Calculated properties

We ran GW (G0W0 from HSE06) on Na6Cd2O8 (R3m) and found that its theoretical band gap is 2.85 eV.

When PtSr5C2S2 (C2/m) is calculated with r2SCAN, the theoretical band gap is 0.00 eV.

When BaLi2SiO4 (P6_3cm) is calculated with HSE06, the theoretical band gap is 6.31 eV.

We ran HSE06 on LiAgAl2Te4 (Pm) and found that its theoretical band gap is 1.46 eV.

We ran HSE06 on Cr8InCd3AsSe3S12 (P1) and found that its theoretical band gap is 1.37 eV.

When SnCa2I3 (P3m1) is calculated with HSE06, the theoretical band gap is 1.30 eV.

We ran r2SCAN+rVV10 on Mn2VS4 (P2/m) and found that its theoretical band gap is 0.00 eV.

We ran HSEsol on K3NaSeSCO3 (P3) and found that its theoretical band gap is 2.92 eV.

We ran r2SCAN on InGe (P-1) and found that its theoretical band gap is 0.00 eV.

We ran HSE06 on La3AuO6 (P21/c) and found that its theoretical band gap is 3.63 eV.

We ran HSE06 on Sn2LiN3 (Cmc2_1) and found that its theoretical band gap is 2.06 eV.

When MnLaSiO5 (C2/c) is calculated with HSE06, the theoretical band gap is 3.67 eV.

When rhabdophane-type YPO4 is calculated with r2SCAN, the theoretical band gap is 6.19 eV. Measurements on YPO4 (I41/amd) find an optical gap of 8.55 eV (powder, 7 K, exciton peak in VUV luminescence excitation spectrum).

When RuFeNiMgO6 (R3) is calculated with HSE06, the theoretical band gap is 2.12 eV.

When Sn2BaAs2 (R-3m) is calculated with r2SCAN+rVV10 (remark: without spin-orbit coupling), the theoretical band gap is 0.00 eV.

We ran r2SCAN+U on Ho2Cr2O7 (I41/a) (remark: 4f levels left out) and found that its theoretical band gap is 0.42 eV.

When Sr3N2 (Ia-3) (NSP calculation) is calculated with r2SCAN, the theoretical band gap is 0.71 eV.

We ran HSE06 on CsCeBO3F2 (P-1) and found that its theoretical band gap is 3.58 eV.

We ran r2SCAN+rVV10 on MoP4 (C2/c) (NSP calculation) and found that its theoretical band gap is 0.00 eV.

When Mn8V7Si (R3m) is calculated with r2SCAN, the theoretical band gap is 0.00 eV.

When Si3BC3S (P-3m1) is calculated with HSE06, the theoretical band gap is 1.88 eV.

When GeBO2 (C2) is calculated with HSE06, the theoretical band gap is 0.65 eV.

When ReBeN3 (C2/m) is calculated with HSE06, the theoretical band gap is 1.43 eV.

We ran HSE06 on Mn2MoO6 (P-1) and found that its theoretical band gap is 2.88 eV.